[r²SCAN+D3(BJ)] C4H12F4O2S2Sn2 (P-1), at 3 GPa: a-axis length = 5.253 Å, b lattice parameter = 7.386 Å, unit-cell parameter c = 7.392 Å, calculated density = 3.035 g/cm³, average distance from each atom to its closest neighbor = 1.381 Å, shortest S–neighbor distance in the first coordination shell = 1.536 Å; vs experimental value: C4H12F4O2S2Sn2 (P-1): a = 5.672, b = 7.76, c = 7.88 Å (single crystal, 100 K, single-crystal X-ray diffraction, on the paper's own axes)
[r²SCAN] Mg2LaSi2 (#123): a-axis length = 4.313 Å, unit-cell parameter c = 5.815 Å, calculated density = 3.740 g/cm³, average distance from each atom to its closest neighbor = 2.688 Å
[r²SCAN] AgCu4NiSn2 (#25): a-axis length = 4.343 Å, b lattice parameter = 5.604 Å, unit-cell parameter c = 4.804 Å, calculated density = 9.348 g/cm³, average distance from each atom to its closest neighbor = 2.609 Å, shortest Ag–neighbor distance in the first coordination shell = 2.687 Å
[GGA-PBEsol] U4Te3O4 (#139), +4.5% uniaxial deformation along [001]: a-axis length = 3.883 Å, unit-cell parameter c = 28.15 Å, calculated density = 10.95 g/cm³, average distance from each atom to its closest neighbor = 2.531 Å, shortest U–neighbor distance in the first coordination shell = 2.252 Å, longest U bond length in the first coordination shell = 2.348 Å; vs experimental value: unstrained U4Te3O4 (I4/mmm): a = 4.01, c = 27.54 Å (single crystal, single-crystal X-ray diffraction)
[r²SCAN+D3(BJ)] COS (R3m) (remark: doubtful): a-axis length = 6.084 Å; vs experimental value: a = 6.21, c = 5.87 Å (F0_2, below 135 K)
[GGA-PBEsol] MnBAsO (Pmc21): a-axis length = 3.020 Å, b lattice parameter = 8.044 Å, unit-cell parameter c = 4.363 Å, calculated density = 4.909 g/cm³, average distance from each atom to its closest neighbor = 1.852 Å, shortest B–neighbor distance in the first coordination shell = 1.377 Å
[GGA-PBEsol] Ca2ZnSn (#225): a-axis length = 7.428 Å, calculated density = 4.282 g/cm³, average distance from each atom to its closest neighbor = 3.217 Å
[r²SCAN+D3(BJ)] AgCN (R3m): a-axis length = 5.785 Å, unit-cell parameter c = 5.238 Å, calculated density = 4.394 g/cm³, average distance from each atom to its closest neighbor = 1.448 Å; vs experimental value: a = 6.005, c = 5.257 Å (trigonal), density = 3.95 g/cm³ (given as specific gravity)